1. Mo₂Zr₂C₃Si (P6₃mc), uniaxially strained by +1.5% along [11̄00]: DFT (PBEsol) atomic volume 12.7 Å3/atom
2. In₂PAs (P4̄m2), uniaxially strained by +1.5% along [001]: PET-OMat-S (machine-learned potential) (remark: without LO-TO splitting) highest phonon wavenumber at q = 0 (without LO–TO splitting) 280 cm^-1
3. vacancy-ordered double perovskite Rb₂TeBr₆ (Fm3̄m): DFT (PBEsol) (remark: without LO-TO splitting) highest phonon wavenumber at q = 0 (without LO–TO splitting) 205 cm^-1
4. TaLi₂PO₆ (R3̄): DFT (PBE) electron band mass 1.16 m_e
5. Al₄Sb₃P (P4̄3m), -3% biaxial (001) strain at constant perpendicular cell length: DFT (PBEsol) average of the two in-plane principal stresses (tension taken as positive) -4.621 GPa
6. Sb2Se3, sheet: DFT (PBEsol) electron band mass 0.12 m_e
7. thortveitite-type Cd₂As₂O₇, +1.5% (001) biaxial strain: DFT-LDA atomic volume 13.5 Å3/atom; vs observed: unstrained Cd2As2O7 (C2/m): volume = 13.55 Å³/atom (293 K, diffraction)
8. Pd₉Pt₂Mn (P3̄m1): DFT (PBE) (remark: doubtful) net spin moment 0.42 μ_B/atom